Simulation summary

We ran r2SCAN+D3(BJ) on CdIn4P4Se (space group R3m) and found that its formation enthalpy is -0.43 eV atom⁻¹.
We ran PBEsol on LiRh2Ga (space group Fm-3m) and found that its lowest optical-branch frequency at the BZ center (negative for an imaginary mode) is 158.1 cm-1.
We ran r2SCAN-L on OsO2 (space group P42/mnm) (+5.4% shear strain between [110] and [001]) and found that its DOS near EF (about ±0.2 eV) is 0.472 states/eV per atom, its energy relative to the unstrained structure is 10.37 meV atom⁻¹ and its σ_shear is 5.613 GPa.
We ran r2SCAN+rVV10 on TaB2 (space group R-3m) and found that its volume is 10.4 Å3/atom. In the lab, TaB2 (P6/mmm) shows a volume of 8.90 Å³/atom (diffraction).
We ran LDA on CaSnSe2 (space group R-3m) and found that its direction-averaged hole mass mh (harmonic mean) is 0.258 mₑ.
When TaNb2Mo2Rh (space group I4mm) is calculated with BEEF-vdW, the volume is 16.7 Å3/atom.
We ran r2SCAN+D3(BJ)-ATM on Zr3TaC2N2 (space group R-3m) (+3% biaxial strain parallel to (0001), zero out-of-plane strain) and found that its DOS near EF (about ±0.2 eV) is 0.308 states/eV per atom, its energy relative to the unstrained structure is 40.94 meV atom⁻¹ and its half-trace of the in-plane stress tensor (compression negative) is 17.16 GPa.
When stannite Cu2ZnSiTe4 (external pressure of 6 GPa) is calculated with PBEsol, the volume is 23.9 Å3/atom.
We ran r2SCAN on beta-cristobalite silica (space group I-42d) (-1% strain applied along the [110] axis) and found that its calculated band gap Eg is 6.56 eV. Experimentally, unstrained SiO2 (α-quartz, P3121) has a band gap of 8.9 eV.
We ran HSE06 on BaLuPd2P2 (space group C2/m) and found that its calculated band gap Eg is 0.00 eV.
We ran PBEsol on SrCaCdGa (space group F-43m) (remark: without LO-TO splitting) and found that its maximum zone-center phonon frequency (no LO-TO splitting) is 156 cm-1.
We ran PET-OMAD-S (machine-learned potential) on In2SnTe (space group I-42d) and found that its volume is 35.7 Å3/atom.
We ran optB86b-vdW on ordered MgSe0.5Te0.5 (space group R3m) (-3.6% biaxial strain parallel to (0001), zero out-of-plane strain) and found that its calculated band gap Eg is 1.79 eV.
We ran PBEsol on Ba2CuZn (space group R3m) (external pressure of 3 GPa) and found that its DOS near EF (about ±0.2 eV) is 0.846 states/eV per atom and its average band velocity magnitude at EF is 3.837 10⁵ m/s.
When AgBiF4 (space group P4/mmm) is calculated with r2SCAN+SOC, the calculated minimum direct band gap is 1.996 eV.
When Cu2GeSTe2 (space group Cm) is calculated with PET-OMAD-S (machine-learned potential), the highest zone-center phonon frequency of the computed cell is 303.5 cm-1.
We ran HSE06 on HfPt2O6 (space group P-31m) and found that its calculated band gap Eg is 3.23 eV.
We ran r2SCAN on Nb2Si (space group I4/mcm) (in the Mo2Si lattice) and found that its DOS near EF (about ±0.2 eV) is 0.621 states/eV per atom, its Drude ħω_p (rms average over x, y and z) is 3.943 eV, its Drude plasma frequency for light polarized in the basal plane is 3.358 eV, its ħω_p,c is 4.908 eV, its directionally averaged resistivity–mean free path product is 13.88 10⁻¹⁶ Ω m² and its in-plane ρ0 × λ (⊥ c) is 17.61 10⁻¹⁶ Ω m².
When ScAl2B2N5 (space group Imm2) (in the GaAl2B2N5 lattice) is calculated with PET-OMat-S (machine-learned potential) (remark: without LO-TO splitting), the maximum zone-center phonon frequency (no LO-TO splitting) is 959 cm-1.
We ran r2SCAN+rVV10 on Hf2SnSSe5 (space group P3m1) and found that its calculated band gap Eg is 0.71 eV.
When Nb2MoCu (space group P4/mmm) is calculated with MACE-MPA-0 (machine-learned potential), the volume is 16.0 Å3/atom.
We ran PET-OMat-S (machine-learned potential) on ordered ZrTe0.25Se0.75 (space group I4mm) (remark: doubtful: it includes the strain energy of another functional's geometry) and found that its formation enthalpy is -1.13 eV atom⁻¹.
We ran r2SCAN+D3(BJ) on TiPtSe4 (space group P-3m1) and found that its lattice constant a is 3.639 Å, its unit-cell parameter c is 11.39 Å, its ρ_calc is 7.103 g/cm3 and its average nearest-neighbor distance ⟨dNN⟩ is 2.532 Å.
We ran r2SCAN on MoW3N4 (space group Amm2) and found that its volume is 10.2 Å3/atom.